Bi$_{2}$FeNiO$_{6}$ (space group R3), uniaxial strain ∥ [0001]: +1.5%
functional: DFT-PBEsol
avg. transverse strain ε$_{T}$: -0.345 %

delta-WN, ε$_{biax}$ = +1.2% in the (0001) plane
functional: DFT-PBE
remark: without LO-TO splitting
highest phonon wavenumber at q = 0 (without LO–TO splitting): 455 cm⁻¹

Mo2SSe2Te (space group P3m1)
functional: r²SCAN+D3(BJ)
volume per atom: 20.9 Å³ per atom

HfSiGe2 (space group P-4m2)
functional: DFT-PBEsol
heat of formation: 0.40 eV/atom

C14 TiFe$_{2}$
functional: EAM (force field)
volume per atom: 13.3 Å³ per atom
observed: volume 13.00 Å³/atom (diffraction)

WMoS$_{2}$Se$_{2}$ (space group P$\bar{6}$m2)
functional: PBE+D3(BJ)
second-order elastic constant C$_{13}$: 11.66 GPa
second-order elastic constant C$_{33}$: 65.06 GPa
second-order elastic constant C$_{44}$: 21.76 GPa

ZrPtS$_{4}$, atomically thin sheet
functional: PET-OMat-S (machine-learned potential)
frequency of the lowest Γ-point optical mode (negative values denote imaginary frequencies): -98.44 cm⁻¹

Sc$_{2}$O$_{3}$ (space group C2/m)
functional: DFT-r2SCAN
crystallographic density D$_{x}$: 3.809 g/cm3
mean nearest-neighbor separation: 2.032 Å
lattice parameter along the a axis: 11.82 Å
unit-cell parameter b: 3.152 Å
lattice parameter c: 6.755 Å
β angle of the conventional unit cell: 107.2 deg
observed: Sc2O3 (Ia-3): density 3.88 g/cm³

Ba2AsVO6 (space group P4/mmm)
functional: PET-OMat-S (machine-learned potential)
frequency of the lowest Γ-point optical mode (negative values denote imaginary frequencies): -292.9 cm⁻¹

BiSeS (space group C2/m)
functional: DFT-r2SCAN
remark: doubtful: it includes the strain energy of another functional's geometry
heat of formation: -0.32 eV/atom

SnSSe, sheet, +1.5% uniaxial strain in its plane, at right angles to a shortest lattice vector
functional: MS2
theoretical band gap: 1.06 eV

Sr$_{2}$CaTi$_{2}$O$_{7}$ (space group I4mm)
functional: vdW-DF-cx
remark: doubtful: it includes the strain energy of another functional's geometry
heat of formation: -3.46 eV/atom

CsK$_{2}$ (space group P6$_{3}$/mmc)
functional: DFT (LDA)
theoretical band gap: 0.00 eV

LaPb$_{3}$ (space group Pm$\bar{3}$m), constrained to the LaIn$_{3}$ lattice
functional: DFT-PBEsol
remark: doubtful
average Fermi velocity: 5.728 10⁵ m/s

Sn$_{2}$CSi (space group P3m1), uniaxial strain ∥ [0001]: +2.4%
functional: DFT-PBEsol
volume per atom: 21.5 Å³ per atom

BaSrZr$_{2}$O$_{6}$ (space group P4/mmm)
functional: PBE0@PBE
theoretical band gap: 5.78 eV

Zn$_{2}$SnSiO$_{6}$ (space group R3), +1.12% shear, axes [0001] and [1$\bar{1}$00]
functional: DFT-PBE
strain energy: 0.347 meV atom⁻¹
shearing stress (τ): 0.960 GPa

ScInN$_{2}$ (space group Pmmn)
functional: DFT-PBE
average electron effective mass: 0.24 m0

CsCaBr3 (space group Pm-3m), on the lattice of CsPbBr3
functional: MACE-MPA-0 (machine-learned potential)
remark: without LO-TO splitting
highest phonon wavenumber at q = 0 (without LO–TO splitting): 116 cm⁻¹

ScGa$_{2}$Al$_{3}$N$_{6}$ (space group P3m1)
functional: DFT-PBEsol
orientationally averaged effective hole mass (harmonic average): 0.708 m0

Pt$_{3}$Cd$_{3}$In$_{2}$ (space group Pmm2)
functional: DFT-PBE
density of states within about 0.2 eV of the Fermi energy: 0.421 states/eV per atom

Pd$_{2}$Co$_{3}$ (space group R$\bar{3}$m)
functional: DFT-PBEsol
lattice parameter along the a axis: 2.609 Å
lattice parameter c: 31.28 Å
crystallographic density D$_{x}$: 10.52 g/cm3
mean nearest-neighbor separation: 2.519 Å
shortest Co–neighbor distance in the first coordination shell: 2.396 Å
longest center-to-vertex distance in the Co coordination polyhedron: 2.634 Å

orthorhombic GeS (space group Pnma), uniaxial strain ∥ [001]: -1%
functional: DFT (LDA)
volume per atom: 18.8 Å³ per atom
observed: unstrained GeS (Pnma): volume 20.48 Å³/atom (diffraction)

CsCl-type AgZn
functional: DFT-PBE
density of states within about 0.2 eV of the Fermi energy: 0.242 states/eV per atom
average Fermi velocity: 14.12 10⁵ m/s

TiSiO4 (space group P-3m1)
functional: DFT-PBEsol
compression modulus: 115 GPa

LaLuO3 (space group P3m1)
functional: DFT-PBE
volume per atom: 14.9 Å³ per atom

K2P4S7 (space group C2/c)
functional: PET-OMAD-S (machine-learned potential)
remark: without LO-TO splitting
highest phonon wavenumber at q = 0 (without LO–TO splitting): 504 cm⁻¹

CuSbTe$_{2}$O$_{8}$ (space group Pm)
functional: DFT-PBEsol
remark: doubtful
β angle of the conventional unit cell: 100.0 deg
avg. NN distance at the Te site (4 neighbors): 1.892 Å

Lu2InGaO6 (space group P-3m1), on the lattice of Sc2InGaO6
functional: DFT-HSE06
theoretical band gap: 3.49 eV

BGaAl$_{2}$Sb$_{4}$ (space group Cm)
functional: DFT-PBE
volume per atom: 26.9 Å³ per atom

Co$_{2}$Ni$_{2}$As$_{3}$P (space group Pmm2), at a pressure of 20 GPa
functional: PET-MAD-S 1.6 (machine-learned potential)
volume per atom: 12.0 Å³ per atom

Sn4Cd2Se3Te3 (space group P2/m), at 4 GPa
functional: DFT (LDA)
volume per atom: 25.3 Å³ per atom